Relaxed structures from a DFT study of interstitial Pd in BN (F-43m)

They can include metastable forms and reference structures, such as a clean host or a free molecule. Learned potentials proposed many of the starting structures, and made any amorphous part.

A periodic cell (B64N64Pd, charge +1, net moment 1 μB), relaxed in r2SCAN with forces of up to 0.11 eV/Å left:
129
Lattice="-7.2194 0 7.2194 0 7.2194 7.2194 -7.2194 7.2194 0" pbc="T T T"
B -1.797 3.592 1.802
B -3.603 5.391 1.815
B -5.408 7.208 1.82
B -7.215 9.016 1.803
N -2.701 2.681 2.709
N -4.508 4.492 2.706
N -6.308 6.308 2.705
N -8.118 8.105 2.704
B -1.766 1.81 3.572
B -3.602 3.6 3.603
B -5.407 5.401 3.609
B -1.801 5.395 3.608
B -7.197 7.207 3.608
B -3.603 7.201 3.612
B -5.401 9.01 3.614
B -7.213 10.813 3.605
N -4.511 2.696 4.505
N -6.308 4.492 4.505
N -2.703 4.493 4.508
N -8.097 6.303 4.512
N -4.505 6.298 4.508
N -9.957 8.072 4.543
N -6.305 8.106 4.508
N -8.123 9.901 4.505
B -3.608 1.864 5.412
B -5.414 3.601 5.414
B -7.2 5.391 5.412
B -3.605 5.4 5.411
B -10.822 6.934 5.405
B -5.404 7.201 5.413
B -1.805 7.202 5.41
B -7.202 9.006 5.414
B -3.604 9.002 5.411
B -9.016 10.819 5.408
B -7.228 12.612 5.41
B -8.872 7.232 5.459
B -5.465 10.773 5.462
N -6.306 2.682 6.314
N -8.109 4.492 6.302
N -4.507 4.493 6.312
N -6.307 6.295 6.314
N -2.704 6.298 6.31
N -11.696 8.077 6.281
N -8.071 8.137 6.321
N -4.509 8.099 6.314
N -9.92 9.915 6.314
N -6.352 9.867 6.32
N -8.12 11.712 6.312
N -9.772 6.513 6.467
B -7.215 3.593 7.22
B -8.994 5.378 7.241
B -5.409 5.394 7.216
B -7.195 7.194 7.228
B -3.606 7.202 7.211
B -0.013 7.208 7.214
B -9.008 9.02 7.229
B -5.416 8.987 7.224
B -1.807 9.009 7.209
B -10.828 10.82 7.22
B -7.227 10.807 7.228
B -9.021 12.62 7.213
B -5.445 1.813 7.251
B -3.655 10.773 7.271
B -5.47 12.594 7.275
B -10.779 7.236 7.362
N -8.119 2.691 8.116
N -9.931 4.492 8.124
N -6.311 4.49 8.117
N -11.721 6.305 8.137
N -8.102 6.289 8.132
N -4.509 6.296 8.111
N -13.531 8.105 8.117
N -6.316 8.092 8.12
N -2.702 8.107 8.11
N -11.728 9.902 8.112
N -8.117 9.905 8.116
N -9.921 11.711 8.113
N -8.12 13.528 8.113
N -9.913 8.138 8.162
N -4.514 9.867 8.158
N -6.362 11.724 8.165
B -7.213 5.39 9.023
B -9.008 7.195 9.039
B -5.421 7.195 9.001
B -1.802 7.207 9.003
B -10.821 9.006 9.033
B -7.215 8.999 9.02
B -3.608 9.007 9.008
B -12.631 10.813 9.024
B -9.007 10.806 9.009
B -5.422 10.807 9.032
B -10.825 12.611 9.007
B -7.214 12.619 9.02
N -8.118 4.49 9.924
N -9.92 6.296 9.926
N -6.325 6.291 9.908
N -11.726 8.106 9.928
N -8.113 8.092 9.917
N -4.517 8.14 9.873
N -13.529 9.911 9.924
N -9.913 9.865 9.878
N -6.312 9.906 9.92
N -11.716 11.713 9.915
N -8.066 11.723 9.87
N -9.927 13.524 9.9
B -3.656 7.236 10.676
B -5.431 5.383 10.803
B -7.233 7.196 10.815
B -9.011 8.987 10.818
B -5.424 9.021 10.813
B -10.769 10.772 10.769
B -7.203 10.806 10.813
B -8.96 12.589 10.765
N -9.638 11.502 11.444
N -11.883 13.743 11.575
N -8.122 6.297 11.724
N -9.919 8.099 11.724
N -6.36 8.142 11.717
N -11.717 9.903 11.735
N -8.073 9.865 11.719
N -13.537 11.713 11.736
B -5.557 7.241 12.582
B -7.227 9.007 12.626
B -8.964 10.771 12.576
Pd -10.815 12.291 12.63
N -8.123 8.107 13.531
N -9.929 9.901 13.523
N -13.552 13.525 13.525
N -12.002 11.515 13.81

A periodic cell (B64N64Pd, charge +3, net moment 1 μB), relaxed in HSE06 with forces of up to 0.11 eV/Å left:
129
Lattice="-7.2194 0 7.2194 0 7.2194 7.2194 -7.2194 7.2194 0" pbc="T T T"
B -1.757 1.762 0.015
B -3.391 3.371 0.251
B -3.569 1.741 1.835
B -8.986 7.204 1.79
N -2.681 2.692 2.7
N -4.511 4.497 2.681
N -6.286 6.29 2.668
N -8.095 8.109 2.688
B -3.566 0.04 3.553
B -5.397 1.796 3.617
B -7.212 3.592 3.633
B -3.584 3.604 3.604
B -8.979 5.434 3.573
B -5.399 5.399 3.601
B -7.195 7.202 3.579
B -3.599 7.206 3.611
B -8.997 9.018 3.591
B -5.421 8.98 3.57
N -4.49 2.712 4.494
N -6.304 4.504 4.501
N -2.688 4.506 4.5
N -8.094 6.312 4.487
N -4.499 6.301 4.498
N -9.894 8.132 4.486
N -6.307 8.089 4.486
N -8.108 9.911 4.492
B -10.568 5.741 5.168
B -5.665 10.58 5.199
B -5.39 0.108 5.35
B -7.206 1.816 5.413
B -3.577 1.837 5.392
B -8.983 3.602 5.436
B -5.394 3.611 5.407
B -7.193 5.406 5.405
B -3.594 5.402 5.408
B -5.403 7.188 5.403
B -1.795 7.205 5.415
B -8.957 7.26 5.376
B -7.241 8.959 5.38
B -3.604 8.969 5.42
B -9.01 10.823 5.398
N -6.301 2.713 6.307
N -8.105 4.509 6.312
N -4.495 4.506 6.307
N -6.303 6.302 6.307
N -2.686 6.3 6.311
N -9.871 6.37 6.301
N -8.107 8.108 6.307
N -4.5 8.092 6.312
N -11.694 8.169 6.288
N -6.354 9.847 6.304
N -9.901 9.932 6.302
N -8.089 11.715 6.322
B -7.227 0.055 7.208
B -5.393 1.833 7.208
B -7.194 3.606 7.218
B -8.98 5.409 7.212
B -5.396 5.402 7.211
B -12.566 6.023 7.173
B -7.202 7.197 7.212
B -3.588 7.188 7.217
B -10.75 7.332 7.206
B -9.022 9.017 7.214
B -5.402 8.958 7.219
B -7.316 10.695 7.209
B -10.812 10.83 7.208
B -9.007 12.618 7.212
N -5.608 11.983 7.451
N -8.099 2.7 8.118
N -9.894 4.502 8.138
N -6.301 4.507 8.115
N -8.109 6.308 8.115
N -4.494 6.302 8.116
N -11.613 6.493 8.132
N -13.519 8.142 8.111
N -6.308 8.097 8.121
N -2.675 8.089 8.119
N -9.887 8.153 8.119
N -11.713 9.932 8.114
N -8.154 9.87 8.131
N -9.908 11.723 8.116
N -8.078 13.51 8.099
N -4.489 9.849 8.167
N -6.457 11.467 8.259
B -5.403 3.606 9.009
B -10.808 5.422 9.027
B -7.201 5.407 9.016
B -9.009 7.214 9.024
B -5.397 7.198 9.018
B -12.614 7.275 9.04
B -14.421 9.024 9.016
B -10.816 9.036 9.021
B -7.221 8.98 9.037
B -9.037 10.812 9.027
B -10.81 12.625 9.007
B -8.974 3.591 9.05
B -5.393 10.694 9.13
B -7.247 12.607 9.059
N -8.106 4.508 9.918
N -9.914 6.309 9.922
N -6.301 6.307 9.924
N -11.716 8.127 9.928
N -8.119 8.103 9.933
N -4.493 8.107 9.92
N -13.526 9.919 9.912
N -9.926 9.925 9.937
N -11.719 11.729 9.919
N -8.128 11.711 9.94
N -9.896 13.532 9.907
N -6.318 9.87 9.967
B -7.238 3.592 10.787
B -9.012 5.409 10.827
B -5.397 5.409 10.795
B -7.208 7.213 10.825
B -9.021 9.014 10.837
B -10.84 10.821 10.797
N -8.106 6.309 11.73
N -9.918 8.109 11.733
N -6.305 8.149 11.703
N -11.743 9.879 11.703
N -8.124 9.925 11.74
N -13.547 11.72 11.706
N -9.928 11.741 11.741
N -11.704 13.588 11.688
B -7.213 5.419 12.626
Pd -11.55 11.591 13.346
N -13.537 13.703 13.438
N -8.115 8.127 13.531
N -9.891 9.88 13.559

A periodic cell (B64N64Pd, charge +2), relaxed in HSE06:
129
Lattice="-7.2194 0 7.2194 0 7.2194 7.2194 -7.2194 7.2194 0" pbc="T T T"
B -1.765 1.763 0.012
B -3.429 3.39 0.239
B -8.987 7.199 1.787
N -2.686 2.693 2.699
N -4.513 4.494 2.704
N -6.278 6.284 2.652
N -8.095 8.108 2.683
B -3.571 0.034 3.558
B -5.402 1.788 3.624
B -7.211 3.585 3.629
B -3.595 3.608 3.602
B -8.976 5.426 3.569
B -5.397 5.394 3.596
B -7.189 7.196 3.566
B -9 9.019 3.586
B -5.417 8.982 3.567
N -4.493 2.71 4.498
N -6.307 4.502 4.503
N -2.691 4.507 4.498
N -8.089 6.311 4.482
N -4.501 6.303 4.497
N -9.895 8.132 4.484
N -6.306 8.089 4.479
N -8.11 9.913 4.487
B -10.578 5.729 5.184
B -5.667 10.589 5.199
B -5.398 0.089 5.373
B -7.21 1.81 5.416
B -3.58 1.837 5.389
B -8.991 3.599 5.436
B -5.397 3.61 5.405
B -1.792 3.609 5.395
B -7.195 5.405 5.403
B -3.596 5.404 5.403
B -5.402 7.191 5.398
B -1.796 7.207 5.415
B -8.955 7.259 5.374
B -7.237 8.965 5.378
B -3.605 8.973 5.421
N -6.305 2.714 6.307
N -8.11 4.509 6.311
N -4.497 4.508 6.306
N -6.304 6.304 6.305
N -2.691 6.301 6.309
N -9.862 6.378 6.296
N -8.103 8.112 6.302
N -4.503 8.093 6.311
N -11.694 8.176 6.285
N -9.901 9.935 6.299
N -6.352 9.854 6.3
N -8.099 11.717 6.311
B -7.225 0.044 7.209
B -5.395 1.832 7.206
B -7.201 3.607 7.217
B -8.989 5.41 7.213
B -5.399 5.404 7.209
B -12.549 5.966 7.186
B -7.204 7.2 7.212
B -3.59 7.191 7.216
B -10.74 7.354 7.202
B -9.011 9.027 7.213
B -5.402 8.964 7.224
B -7.3 10.725 7.21
B -10.812 10.831 7.206
B -9.006 12.619 7.209
N -5.381 11.963 7.665
N -8.105 2.701 8.116
N -9.9 4.503 8.138
N -6.304 4.508 8.114
N -8.112 6.31 8.114
N -4.497 6.302 8.115
N -11.586 6.548 8.107
N -13.521 8.145 8.108
N -6.311 8.095 8.121
N -2.678 8.086 8.121
N -9.873 8.17 8.116
N -11.714 9.934 8.113
N -8.149 9.877 8.126
N -9.91 11.723 8.114
N -8.083 13.51 8.099
N -4.492 9.825 8.177
N -6.472 11.446 8.227
B -7.204 1.805 9.01
B -8.987 3.597 9.043
B -5.405 3.606 9.008
B -10.836 5.426 9.007
B -7.207 5.408 9.015
B -9.012 7.218 9.024
B -5.401 7.199 9.02
B -12.598 7.276 9.019
B -10.81 9.039 9.02
B -7.221 8.986 9.039
B -9.03 10.811 9.023
B -10.81 12.626 9.007
B -7.232 12.583 9.029
B -3.58 8.959 9.053
B -5.426 10.711 9.111
N -8.113 4.51 9.915
N -9.918 6.313 9.918
N -6.305 6.306 9.924
N -11.714 8.132 9.924
N -8.119 8.104 9.935
N -4.495 8.1 9.925
N -13.528 9.92 9.909
N -9.924 9.929 9.936
N -11.72 11.729 9.918
N -8.123 11.707 9.933
N -9.898 13.529 9.907
N -6.319 9.855 9.981
B -7.242 3.596 10.783
B -9.018 5.413 10.824
B -5.4 5.409 10.798
B -10.818 7.207 10.825
B -7.211 7.212 10.831
B -9.021 9.014 10.836
B -10.837 10.824 10.8
N -8.109 6.31 11.731
N -9.919 8.11 11.732
N -6.307 8.136 11.718
N -11.744 9.879 11.699
N -8.126 9.922 11.743
N -13.556 11.721 11.698
N -9.918 11.743 11.732
N -11.707 13.586 11.69
B -14.432 12.638 12.637
Pd -11.57 11.598 13.326
N -8.117 8.124 13.533
N -13.543 13.673 13.473
N -9.894 9.877 13.56

A periodic cell (B64N64Pd, charge +1, net moment 1 μB), relaxed in HSE06:
129
Lattice="-7.2194 0 7.2194 0 7.2194 7.2194 -7.2194 7.2194 0" pbc="T T T"
B -0.003 1.792 1.793
B -1.804 3.593 1.788
B -3.617 5.398 1.801
N -2.711 2.745 2.646
N -6.27 6.304 2.646
N -4.507 4.508 2.685
N -8.125 8.109 2.685
B -1.856 1.858 3.554
B -3.617 3.617 3.588
B -5.397 5.398 3.589
B -7.157 7.159 3.554
N -7.836 6.031 4.295
N -10.202 8.399 4.295
N -4.559 2.754 4.503
N -6.261 4.456 4.503
N -2.703 4.512 4.49
N -4.503 6.312 4.49
N -6.305 8.107 4.492
N -8.128 9.929 4.492
Pd -9.02 7.215 5.064
B -3.666 1.862 5.374
B -5.41 3.606 5.399
B -1.799 3.62 5.393
B -7.153 5.349 5.374
B -3.602 5.413 5.401
B -5.395 7.216 5.393
B -7.193 9.041 5.381
N -6.316 2.699 6.306
N -8.122 4.486 6.304
N -4.503 4.512 6.306
N -6.29 6.318 6.304
N -2.701 6.314 6.297
N -11.748 8.113 6.304
N -4.501 8.119 6.295
N -9.917 9.944 6.304
N -6.3 9.935 6.289
N -8.115 11.733 6.295
N -10.067 6.167 6.517
N -7.972 8.263 6.517
B -9.015 7.211 6.935
B -5.428 1.799 7.209
B -7.216 3.586 7.209
B -3.603 3.625 7.209
B -9.067 5.261 7.236
B -5.39 5.412 7.209
B -1.798 5.416 7.203
B -10.971 7.169 7.237
B -3.599 7.216 7.203
B -7.065 7.263 7.237
B -5.391 9.031 7.196
B -8.972 9.167 7.237
B -7.203 10.843 7.196
B -3.616 10.806 7.196
B -5.428 12.619 7.196
N -8.117 2.696 8.106
N -9.931 4.46 8.138
N -6.312 4.508 8.103
N -11.773 6.304 8.138
N -8.153 6.349 8.068
N -4.5 6.313 8.107
N -13.538 8.117 8.106
N -9.887 8.083 8.07
N -6.265 8.127 8.138
N -2.704 8.12 8.099
N -11.726 9.922 8.103
N -4.511 9.926 8.09
N -8.108 9.969 8.138
N -9.921 11.734 8.107
N -6.308 11.723 8.091
N -8.115 13.53 8.099
B -7.179 5.375 9.031
B -3.596 5.418 9.012
B -12.641 7.211 9.007
B -5.397 7.219 9.008
B -1.8 7.215 9.005
B -7.202 9.033 9.02
B -3.613 9.028 8.988
B -10.859 9.055 9.03
B -12.629 10.825 9.018
B -9.015 10.837 9.008
B -5.41 10.825 9
B -7.206 12.621 8.988
B -9.02 7.216 9.081
N -8.116 4.514 9.9
N -9.923 6.311 9.913
N -6.318 6.311 9.9
N -11.721 8.119 9.9
N -8.115 8.12 9.913
N -4.549 8.126 9.865
N -13.533 9.921 9.911
N -9.923 9.917 9.9
N -6.312 9.922 9.904
N -11.725 11.729 9.911
N -8.108 11.685 9.865
N -9.913 13.541 9.904
B -7.212 3.604 10.814
B -9.016 5.407 10.82
B -5.408 5.408 10.814
B -10.827 7.218 10.82
B -7.211 7.212 10.82
B -3.662 7.271 10.773
B -12.63 9.022 10.814
B -9.022 9.023 10.82
B -5.422 9.033 10.808
B -10.826 10.826 10.814
B -7.202 10.813 10.808
B -8.963 12.572 10.774
N -8.117 6.313 11.711
N -9.921 8.117 11.711
N -6.316 8.118 11.71
N -11.725 9.921 11.709
N -8.116 9.918 11.71
N -13.533 11.729 11.709
N -9.911 11.72 11.711
N -11.733 13.543 11.711
B -7.215 5.412 12.615
B -9.019 7.215 12.62
B -5.424 7.214 12.612
B -10.823 9.019 12.615
B -7.217 9.017 12.62
B -12.629 10.825 12.611
B -9.02 10.81 12.612
B -10.845 12.608 12.601
N -8.118 8.116 13.516
N -9.923 9.916 13.515
N -11.739 11.715 13.508
N -13.537 13.53 13.515
B -7.22 7.214 14.422
B -9.02 9.014 14.422

A periodic cell (B64N64Pd), relaxed in HSE06 with forces of up to 0.12 eV/Å left:
129
Lattice="-7.2194 0 7.2194 0 7.2194 7.2194 -7.2194 7.2194 0" pbc="T T T"
B -1.785 1.782 0.004
B -0.111 0.057 0.071
B -3.54 3.501 0.055
B -5.749 5.573 0.325
B -1.828 0.005 1.826
B -3.606 1.826 1.782
B -1.793 3.612 1.821
B -3.624 5.405 1.818
B -5.438 7.255 1.849
N -2.699 2.717 2.707
N -4.522 4.51 2.706
N -6.341 6.321 2.725
N -8.121 8.131 2.715
B -3.554 0.07 3.501
B -3.605 3.62 3.6
B -5.424 5.413 3.612
B -1.805 5.413 3.613
B -7.229 7.225 3.62
B -3.613 7.211 3.607
B -9.008 9.038 3.612
B -5.413 9.013 3.6
N -4.51 2.727 4.487
N -6.323 4.507 4.505
N -2.711 4.514 4.509
N -8.122 6.309 4.508
N -4.518 6.313 4.508
N -9.905 8.137 4.498
N -6.32 8.119 4.512
N -8.117 9.933 4.515
B -5.26 0.322 5.083
B -3.575 1.849 5.393
B -5.417 3.612 5.406
B -1.816 3.6 5.417
B -7.218 5.406 5.413
B -3.613 5.413 5.413
B -9.012 7.206 5.404
B -5.417 7.217 5.413
B -1.808 7.216 5.419
B -7.217 9.026 5.413
B -3.588 8.993 5.409
B -5.344 10.742 5.396
B -0.089 5.396 5.484
B -10.507 5.083 5.567
N -6.321 2.708 6.307
N -8.104 4.489 6.318
N -4.517 4.51 6.31
N -9.841 6.265 6.341
N -6.32 6.313 6.311
N -2.714 6.313 6.318
N -8.124 8.117 6.308
N -4.51 8.116 6.312
N -11.706 8.21 6.263
N -9.926 9.933 6.309
N -6.308 9.921 6.316
N -8.177 11.687 6.331
B -5.426 1.818 7.206
B -7.211 3.601 7.225
B -3.619 3.607 7.216
B -5.417 5.413 7.217
B -1.837 5.409 7.242
B -10.851 7.2 7.199
B -7.224 7.217 7.211
B -3.61 7.221 7.221
B -9.037 9.011 7.207
B -5.411 9.023 7.216
B -7.244 10.806 7.218
B -8.983 5.393 7.254
N -8.114 2.709 8.129
N -9.913 4.499 8.141
N -6.316 4.51 8.117
N -8.117 6.31 8.121
N -4.517 6.32 8.114
N -13.55 8.144 8.135
N -9.947 8.102 8.101
N -6.327 8.125 8.102
N -2.707 8.123 8.121
N -11.74 9.925 8.116
N -8.141 9.906 8.113
N -4.508 9.913 8.13
N -9.947 11.722 8.124
N -11.786 6.344 8.208
N -6.378 11.673 8.194
N -8.202 13.548 8.19
B -7.218 1.822 9.037
B -5.417 3.612 9.026
B -7.231 5.417 9.013
B -3.614 5.419 9.023
B -9.039 7.207 9.012
B -5.421 7.242 8.994
B -10.842 9.012 9.011
B -7.234 9.017 9.009
B -9.04 10.816 9.017
B -5.418 10.816 9.03
B -7.287 12.635 9.076
N -4.502 8.191 9.847
N -8.118 4.517 9.931
N -9.932 6.31 9.923
N -6.363 6.332 9.87
N -11.739 8.123 9.931
N -8.142 8.114 9.907
N -13.534 9.932 9.931
N -9.934 9.909 9.905
N -6.331 9.934 9.906
N -11.733 11.741 9.918
N -8.142 11.719 9.933
N -9.917 13.541 9.91
B -5.433 5.485 10.742
B -7.244 7.218 10.806
B -9.032 9.009 10.815
B -5.415 9.076 10.763
B -14.432 10.837 10.836
B -10.831 10.805 10.805
B -7.225 10.824 10.824
B -9.018 12.632 10.816
N -11.809 13.806 11.374
N -8.129 6.317 11.739
N -9.923 8.103 11.721
N -6.377 8.195 11.671
N -11.717 9.871 11.684
N -8.115 9.908 11.717
N -13.537 11.731 11.729
N -9.853 11.671 11.67
B -7.233 9.03 12.632
B -8.973 10.762 12.634
Pd -12.173 13.094 13.096
N -8.137 8.132 13.539
N -9.857 9.847 13.546
N -11.459 11.373 13.454
N -13.895 13.461 13.805

A periodic cell (B64N64Pd, charge -1, net moment 1 μB), relaxed in HSE06 with forces of up to 0.30 eV/Å left:
129
Lattice="-7.2194 0 7.2194 0 7.2194 7.2194 -7.2194 7.2194 0" pbc="T T T"
B -1.806 1.802 0.011
B -3.606 3.614 0.007
B -3.611 1.813 1.807
B -5.397 3.642 1.829
B -1.806 3.611 1.819
B -7.204 5.426 1.831
B -3.604 5.413 1.83
B -9.026 7.218 1.807
B -5.419 7.216 1.827
B -7.225 9.02 1.82
N -2.71 2.71 2.713
N -4.498 4.511 2.739
N -6.33 6.337 2.741
N -8.128 8.122 2.715
B -3.599 0.016 3.61
B -5.426 1.819 3.611
B -1.806 1.814 3.62
B -7.23 3.61 3.621
B -3.634 3.612 3.606
B -9.026 5.418 3.622
B -5.424 5.414 3.626
B -1.801 5.404 3.634
B -7.222 7.215 3.618
B -3.614 7.206 3.633
B -5.411 9.014 3.616
N -4.53 2.705 4.517
N -6.328 4.512 4.527
N -2.773 4.499 4.481
N -8.128 6.322 4.526
N -4.528 6.311 4.524
N -9.927 8.13 4.519
N -6.324 8.089 4.489
N -8.131 9.949 4.535
B -5.367 0.053 5.419
B -7.221 1.804 5.422
B -2.012 3.538 5.407
B -9.027 3.611 5.426
B -5.427 3.607 5.426
B -10.818 5.426 5.421
B -7.227 5.418 5.428
B -3.64 5.416 5.424
B -9.024 7.23 5.431
B -5.419 7.212 5.423
B -1.8 7.205 5.438
B -10.865 9.001 5.431
B -7.183 9.01 5.388
B -3.597 9.011 5.421
N -6.069 9.762 6.077
B -7.539 11.91 6.121
N -6.326 2.705 6.331
N -8.126 4.514 6.33
N -4.533 4.508 6.334
N -9.923 6.324 6.329
N -6.327 6.318 6.328
N -2.77 6.354 6.338
N -11.729 8.131 6.329
N -8.124 8.13 6.34
N -4.487 8.092 6.323
N -10.031 9.847 6.343
N -8.764 11.664 6.395
B -7.226 3.61 7.233
B -9.026 5.419 7.234
B -5.426 5.42 7.235
B -14.43 7.218 7.216
B -10.836 7.213 7.242
B -7.227 7.23 7.235
B -3.628 7.231 7.224
B -12.647 9.017 7.237
B -5.378 9.017 7.183
B -2.003 5.431 7.304
B -12.584 5.454 7.253
B -9.1 8.979 7.29
Pd -7.202 10.607 7.299
B -10.881 10.808 7.261
N -8.124 2.707 8.133
N -9.922 4.515 8.134
N -6.326 4.513 8.134
N -11.7 6.339 8.144
N -8.128 6.317 8.137
N -4.531 6.328 8.134
N -13.546 8.116 8.138
N -6.332 8.13 8.122
N -2.709 8.124 8.129
N -4.5 9.936 8.121
N -8.134 13.514 8.109
N -9.979 8.069 8.155
N -11.765 9.91 8.151
N -10.032 11.725 8.216
N -6.146 11.909 8.286
N -8.411 9.71 8.419
B -7.221 5.423 9.036
B -5.426 7.239 9.021
B -12.646 10.829 9.044
B -3.647 5.418 9.06
B -9.037 7.2 9.058
B -10.857 9.006 9.062
B -7.279 8.996 9.089
B -9.108 10.795 9.117
N -8.12 4.515 9.938
N -6.311 6.332 9.918
N -11.743 8.107 9.947
N -4.515 8.136 9.926
N -13.544 9.921 9.94
N -6.332 9.935 9.942
N -11.729 11.737 9.926
N -8.134 11.727 9.948
N -9.928 13.544 9.934
N -9.927 6.303 9.955
N -8.132 8.079 9.982
N -9.99 9.914 10.003
B -7.208 3.629 10.836
B -5.367 5.43 10.785
B -7.225 7.231 10.832
B -10.832 10.824 10.846
B -9.041 9.007 10.863
N -13.423 11.749 11.627
N -8.099 6.35 11.709
N -6.311 8.139 11.733
N -11.68 9.918 11.698
N -8.129 9.923 11.747
N -9.924 11.737 11.743
N -11.703 13.559 11.723
N -9.925 8.101 11.754
B -6.936 5.638 12.428
B -12.554 10.811 12.573
N -8.12 8.118 13.546
N -9.922 9.924 13.544
N -11.711 11.74 13.537
N -13.425 13.643 13.534

A periodic cell (B64N64Pd, charge -2), relaxed in HSE06 with forces of up to 0.28 eV/Å left:
129
Lattice="-7.2194 0 7.2194 0 7.2194 7.2194 -7.2194 7.2194 0" pbc="T T T"
B -1.809 1.802 0.01
B -3.615 3.613 0.009
B -1.806 -0.001 1.806
B -3.617 1.816 1.804
B -1.81 3.611 1.82
B -5.405 3.656 1.822
B -7.194 5.428 1.829
B -3.605 5.418 1.832
B -5.416 7.216 1.832
B -7.225 9.019 1.822
N -2.712 2.709 2.712
N -4.489 4.514 2.748
N -8.13 8.123 2.715
N -6.331 6.351 2.755
B -3.599 0.011 3.61
B -5.429 1.823 3.605
B -1.806 1.815 3.622
B -3.63 3.617 3.609
B -9.024 5.409 3.619
B -5.422 5.419 3.625
B -1.802 5.406 3.635
B -7.22 7.217 3.623
B -3.614 7.208 3.633
B -5.416 9.01 3.625
N -4.529 2.706 4.516
N -6.326 4.512 4.526
N -2.769 4.501 4.481
N -8.13 6.314 4.524
N -4.526 6.312 4.527
N -9.928 8.126 4.518
N -6.331 8.084 4.487
N -8.137 9.945 4.533
B -5.368 0.054 5.419
B -7.222 1.805 5.42
B -1.999 3.54 5.416
B -9.03 3.607 5.424
B -5.425 3.608 5.423
B -10.826 5.416 5.425
B -7.227 5.416 5.425
B -3.635 5.417 5.424
B -9.024 7.221 5.432
B -5.421 7.216 5.422
B -1.803 7.207 5.435
B -10.862 9.003 5.431
B -7.194 9.011 5.413
B -3.605 9.009 5.423
N -6.103 9.722 6.091
B -7.518 11.942 6.124
N -6.326 2.705 6.33
N -8.127 4.51 6.329
N -4.53 4.506 6.333
N -9.928 6.316 6.328
N -6.326 6.313 6.327
N -2.77 6.357 6.338
N -11.727 8.134 6.326
N -8.132 8.108 6.336
N -4.487 8.09 6.325
N -10.027 9.848 6.34
N -8.757 11.674 6.385
B -7.226 3.608 7.233
B -9.03 5.417 7.235
B -5.425 5.418 7.233
B -14.431 7.219 7.216
B -10.834 7.215 7.243
B -7.229 7.225 7.233
B -3.629 7.231 7.222
B -12.644 9.016 7.236
B -5.405 9.019 7.185
B -1.996 5.424 7.299
B -12.588 5.457 7.269
B -9.077 8.973 7.286
Pd -7.202 10.715 7.328
B -10.872 10.804 7.257
N -8.125 2.706 8.133
N -9.925 4.514 8.136
N -6.326 4.509 8.134
N -8.13 6.312 8.137
N -4.529 6.322 8.133
N -11.69 6.351 8.143
N -13.545 8.118 8.139
N -9.981 8.066 8.147
N -6.332 8.118 8.122
N -2.712 8.126 8.129
N -11.763 9.909 8.15
N -4.504 9.937 8.122
N -8.135 13.524 8.111
N -10.026 11.72 8.211
N -6.11 11.965 8.331
N -8.389 9.677 8.384
B -7.222 5.421 9.037
B -5.429 7.234 9.018
B -12.645 10.824 9.045
B -9.038 7.205 9.056
B -10.849 9.003 9.058
B -7.276 8.998 9.062
B -9.076 10.775 9.088
B -10.862 12.629 9.057
N -8.122 4.514 9.938
N -6.311 6.327 9.918
N -11.741 8.111 9.948
N -4.516 8.133 9.925
N -13.546 9.92 9.941
N -6.331 9.937 9.939
N -11.729 11.732 9.926
N -8.131 11.723 9.948
N -9.928 13.54 9.932
N -9.926 6.306 9.956
N -8.128 8.079 9.98
N -9.982 9.911 9.994
B -5.37 5.421 10.789
B -7.229 7.233 10.828
B -14.432 10.844 10.843
B -10.833 10.815 10.846
B -7.229 10.828 10.834
B -9.038 9.005 10.855
N -13.431 11.745 11.63
N -8.103 6.359 11.701
N -6.311 8.142 11.73
N -11.69 9.916 11.706
N -8.13 9.922 11.746
N -9.928 11.731 11.742
N -11.705 13.554 11.723
N -9.926 8.104 11.753
B -6.939 5.656 12.413
B -12.589 10.791 12.605
N -8.121 8.12 13.544
N -9.925 9.923 13.544
N -11.718 11.735 13.542
N -13.426 13.653 13.532
